Calculated properties

formula & symmetry & system & experiment & theory & remark & calculated band gap Eg [eV] \\
\hline
tetragonal Ag1 La2 & No. 123 & - & - & LDA (VWN) & - & 0.00 \\
monoclinic Bi2 La1 Sb1 & No. 12 & - & - & SOGGA11 & - & 0.00 \\
triclinic Al4 Ca2 S5 Se3 & No. 1 & - & - & DFT-HSE06 & - & 4.47 \\
tetragonal Al4 La1 & No. 139 & fixed SrAl4 cell & - & WC & - & 0.00 \\
orthorhombic Mg1 P2 & No. 33 & - & - & DFT-HSE06 & - & 2.06 \\
monoclinic F1 K1 O2 Se1 & No. 11 & +0.8% [100] uniaxial strain & - & DFT-HSE06 & - & 5.20 \\
rhombohedral Au2 Cd3 & No. 166 & - & - & MS0 & - & 0.00 \\
wurtzite GaP & P63mc & at 0.5 GPa & GaP (P63mc): band gap = 2.19 eV (nanostructure, film, 10 K, photoluminescence excitation) & DFT-HSE06 & - & 2.22 \\
hexagonal Se1 Sn1 Te1 Zn1 & No. 186 & - & - & rVV10 & - & 0.37 \\
rhombohedral Ba2 Cu1 Zn1 & No. 160 & P = 3 GPa & - & WC & - & 0.00 \\
orthorhombic Bi1 Ni1 Te1 & No. 31 & - & - & DFT-r2SCAN & - & 0.00 \\
orthorhombic Ag1 C2 N3 & No. 62 & uniaxial strain ∥ [001]: -3%, transverse dimensions constant & - & DFT-HSE06 & - & 4.92 \\
GeSi3 & Cc & -3% uniaxial strain along [100] & - & DFT-r2SCAN & - & 0.00 \\
trigonal Se1 Sn1 Te1 & No. 164 & (0001) in-plane biaxial strain of +1.5% & - & HISS & - & 0.00 \\
monoclinic Se4 Sn1 Ti1 & No. 12 & (100) in-plane biaxial strain of +2.4% & - & rVV10 & - & 0.00 \\
orthorhombic Cd1 Cu2 Ge1 S2 Se2 & No. 42 & - & - & DFT-HSE06 & - & 1.26 \\
cubic Rh1 Ti2 & No. 227 & - & Rh1 Ti2 (phase not stated): band gap = 0 eV (a metal, no gap) & rSCAN & - & 0.00 \\
InTaO4 & C2/m & on the lattice of InVO4 & - & HSE03 & - & 5.12 \\
Mg2ZrLi & P4/mmm & on the lattice of Mg2ZrCu & - & DFT-PBEsol & - & 0.00 \\
hexagonal Mn1 Pd5 & No. 189 & sheared by +6.75% between the [1-100] and [11-20] axes & - & TM & not the ground state & 0.00 \\
rhombohedral Cd3 Hg2 Se1 Te4 & No. 160 & -2.4% biaxial strain parallel to (10-10), zero out-of-plane strain & - & DFT-r2SCAN & - & 0.28 \\
tetragonal Cd1 Hf1 Zn1 & No. 129 & - & - & OFR2 & - & 0.00 \\
B1 CaO & - & -3% biaxial strain parallel to (111), zero out-of-plane strain & unstrained CaO (rocksalt, Fm-3m): band gap = 6.9 eV & MS0 & - & 4.31 \\
monoclinic Au1 I2 K1 & No. 12 & fixed TlAuI2 cell & - & B1WC & - & 3.41 \\